We ran r2SCAN+rVV10 on BaZnTiSe4 [P4/nbm] (T = 600 K) and found that its κL ∥ a (within one 100 nm grain) is 0.65 W/(m K), its κL ∥ b (within one 100 nm grain) is 0.65 W/(m K) and its intragrain lattice thermal conductivity along c for a grain size of 100 nm is 1.1 W/(m K).
We ran r2SCAN + SOC on holes in wurtzite-stannite Cu2HgGeS4 [Pmn21] (remark: The undoped crystal's own electrons and holes change the coefficient by 10 μV/K or more up to 10¹⁹ per cm³ at 600 K and up to 10²⁰ at 900 K, and the second set's often at heavier doping and lower temperature too. Those values, of which some even have their sign reversed, hang on the gap, and on giving electrons and holes the same relaxation time. r2SCAN usually makes a gap too narrow. HSE06 gives these bands a gap of 1.18 eV) and found that its Seebeck coefficient (1e+18 cm⁻³ doping, 600 K) is -103 μV K⁻¹, its Seebeck coefficient (1e+19 cm⁻³ doping, 600 K) is 427 μV K⁻¹, its Seebeck coefficient (1e+20 cm⁻³ doping, 600 K) is 285 μV K⁻¹ and its Seebeck coefficient (1e+21 cm⁻³ doping, 600 K) is 126 μV K⁻¹.
When electrons as charge carriers in paralaurionite (Pb(OH)Cl) is calculated with r2SCAN + SOC, the highest power factor normalised by the relaxation time at 300 K is 6.8 ×10¹⁰ W/(m K² s), the highest power factor normalised by the relaxation time at 600 K is 16 ×10¹⁰ W/(m K² s) and the highest power factor normalised by the relaxation time at 900 K is 24 ×10¹⁰ W/(m K² s).
We ran HSE06 on Pb3ZrTi2O9 [Pmm2] and found that its ion-clamped dielectric constant is 5.44, its refractive index is 2.33, its optical anisotropy Δn is 0.047, its below-gap reflectance is 0.160 and its electronic polarizability is 29.1 Å³ per formula unit.
We ran r²SCAN on ZnRuO4 [P2/c] (remark: without LO-TO splitting) and found that its highest Γ-point phonon frequency is 788 cm⁻¹.
When electrons as charge carriers in Ag5VS4F2 [Amm2] is calculated with HSE06 + SOC, the highest power factor normalised by the relaxation time at 300 K is 9.0 ×10¹⁰ W/(m K² s), the highest power factor normalised by the relaxation time at 600 K is 22 ×10¹⁰ W/(m K² s) and the highest power factor normalised by the relaxation time at 900 K is 34 ×10¹⁰ W/(m K² s).
When CsTbCdSe3 [Cmcm] is calculated with r2SCAN+rVV10 (remark: without LO-TO splitting), the highest Γ-point phonon frequency is 212 cm⁻¹.
We ran r2SCAN+U on BiMnO(PO4) [P-1] (T = 300 K) and found that its a-axis lattice thermal conductivity is 3.0 W/(m K), its lattice thermal conductivity along the b axis is 2.5 W/(m K) and its κL,c is 3.0 W/(m K).
When NiGe2 [Cmce] is calculated with r²SCAN, the rms Fermi velocity is 0.67 ×10⁶ m/s, the ω_log is 16 meV, the ħω̄_2 is 18 meV, the λ⟨ω²⟩ is 130 meV², the λ-weighted median phonon energy is 16 meV and the energy of the highest-frequency phonon mode is 32 meV.
We ran r2SCAN+U and HSE06 on MgV5O10 [P1] and found that its highest LO frequency of the IR-active modes is 841 cm⁻¹.
We ran HSE06 + SOC on p-type transport in Ag2CdGeS4 [Pna2_1] and found that its Seebeck coefficient (1e+18 cm⁻³ doping, 900 K) is 744 μV K⁻¹, its Seebeck coefficient (1e+19 cm⁻³ doping, 900 K) is 545 μV K⁻¹, its Seebeck coefficient (1e+20 cm⁻³ doping, 900 K) is 348 μV K⁻¹ and its Seebeck coefficient (1e+21 cm⁻³ doping, 900 K) is 163 μV K⁻¹.
We ran r²SCAN on MoSi2-type OsAl2 and found that its √⟨u²⟩ per Cartesian component for Os at 0 K is 0.025 Å and its √⟨u²⟩ per Cartesian component for Al at 0 K is 0.046 Å.
When MgAlON [Pca2_1] is calculated with r²SCAN, the computed Eg^dir is 3.57 eV.
We ran r²SCAN on Sr2ScF7 [P2_1/c] and found that its strongest IR peak position is 418 cm⁻¹, its IIR of the strongest band is 341 km/mol, its sum of IR intensities is 2865 km/mol and its highest LO frequency of the IR-active modes is 538 cm⁻¹.
When moganite-type AlPO4 [P2/c] is calculated with r²SCAN, the F_vib(50 K) is 102 meV atom⁻¹, the F_vib(100 K) is 101 meV atom⁻¹, the F_vib(200 K) is 94 meV atom⁻¹, the F_vib(298 K) is 82 meV atom⁻¹, the F_vib(600 K) is 15 meV atom⁻¹ and the F_vib(1000 K) is -124 meV atom⁻¹.
We ran r²SCAN on SnF4 [I4_1/a] (T = 600 K) and found that its a-axis lattice thermal conductivity is 1.9 W/(m K), its lattice thermal conductivity along the b axis is 1.9 W/(m K) and its κL,c is 2.9 W/(m K).
We ran r²SCAN on Zn2TiO4 [Fd-3m] and found that its static relative permittivity is 14.1. In experiments on Zn2TiO4 (alloy, Fd-3m), the static permittivity is 20 (dielectric resonator).
We ran r²SCAN on WP2 [C2/m] and found that its computed band-gap energy is 0.00 eV. In the lab, WP2 (Cmc21) shows a band gap of 0 eV (a metal, no gap).
When Ge [P4_32_12] (T = 600 K) is calculated with r²SCAN, the median mean free path of heat carriers is 160 nm, the median group velocity vg of the heat carriers is 2.7 km/s and the median τph (heat carriers) is 49 ps.
When YAuGeS3 [Pnma] is calculated with r²SCAN, the cell volume per atom is 22.5 Å³/atom.
We ran r2SCAN and HSE06 on Rb2CuV2O4(PO4)2 [P2_1/c] and found that its ion-clamped dielectric constant is 2.88, its ε_ion is 5.16, its refractive index is 1.70, its optical anisotropy Δn is 0.042, its below-gap reflectance is 0.067 and its electronic polarizability is 24.8 Å³ per formula unit.
We ran r²SCAN on TiP2 [Pnma] and found that its average second-order on-site IFC of Ti atoms is 222 N/m and its average second-order on-site IFC of P atoms is 157 N/m.
When HoCuGe [P63mc] is calculated with r²SCAN, the unscreened plasma frequency is 2.1 eV, the rms Fermi velocity is 0.48 ×10⁶ m/s, the ω_log is 13 meV, the ħω̄_2 is 16 meV, the λ⟨ω²⟩ is 31 meV² and the λ-weighted median phonon energy is 15 meV.
When chalcopyrite AgAlSe2 is calculated with r²SCAN, the maximum TSM electromechanical coupling k² is 4.6 %, the maximum effective transverse piezoelectric coefficient e31,f is 0.30 C m⁻² and the (e31,f²/ε)_max is 1.2 GPa.
When BaAlBO4 [Cm] is calculated with r²SCAN, the highest LO frequency of the IR-active modes is 1058 cm⁻¹.
We ran r²SCAN on Tl2Mg(SeO4)2·6H2O [P21/c] and found that its root-mean-square displacement of oxygen atoms along a at 298 K is 0.182 Å, its square root of the b-axis mean-square displacement of O at 298 K is 0.175 Å and its root mean square atomic displacement (O, ∥ c, 298 K) is 0.177 Å.
We ran r²SCAN on half-Heusler HfNiSi and found that its specific heat cv at 298 K is 0.253 J/(g K).
When Bi2Al4O9 [Pbam] is calculated with r²SCAN, the root-mean-square displacement of bismuth atoms along a at 298 K is 0.065 Å, the square root of the b-axis mean-square displacement of Bi at 298 K is 0.061 Å, the root mean square atomic displacement (Bi, ∥ c, 298 K) is 0.078 Å, the root-mean-square displacement of aluminum atoms along a at 298 K is 0.064 Å, the square root of the b-axis mean-square displacement of Al at 298 K is 0.063 Å and the root mean square atomic displacement (Al, ∥ c, 298 K) is 0.060 Å.
When InZr3N2 [P6_3/mmc] is calculated with r²SCAN, the ħω_p,a is 2.7 eV and the plasma energy along the c axis is 2.6 eV.
We ran r²SCAN on BaSO3 [Pm] (remark: signs depend on the cell's orientation) and found that its d11 (SHG) is -1.39 pm/V, its d12 (SHG) is 0.98 pm/V, its d13 (SHG) is -0.59 pm/V, its d31 (SHG) is 0.23 pm/V, its d32 (SHG) is -0.19 pm/V and its d33 (SHG) is -0.02 pm/V.
When p-type transport in Cs3TbF6 [Fm-3m] is calculated with r2SCAN + SOC, the highest power factor normalised by the relaxation time at 300 K is 38 ×10¹⁰ W/(m K² s), the highest power factor normalised by the relaxation time at 600 K is 71 ×10¹⁰ W/(m K² s) and the highest power factor normalised by the relaxation time at 900 K is 79 ×10¹⁰ W/(m K² s).
When p-type transport in Sr3InP3 [Pnma] is calculated with HSE06 + SOC, the Seebeck coefficient (1e+18 cm⁻³ doping, 600 K) is 578 μV K⁻¹, the Seebeck coefficient (1e+19 cm⁻³ doping, 600 K) is 382 μV K⁻¹, the Seebeck coefficient (1e+20 cm⁻³ doping, 600 K) is 202 μV K⁻¹ and the Seebeck coefficient (1e+21 cm⁻³ doping, 600 K) is 87 μV K⁻¹.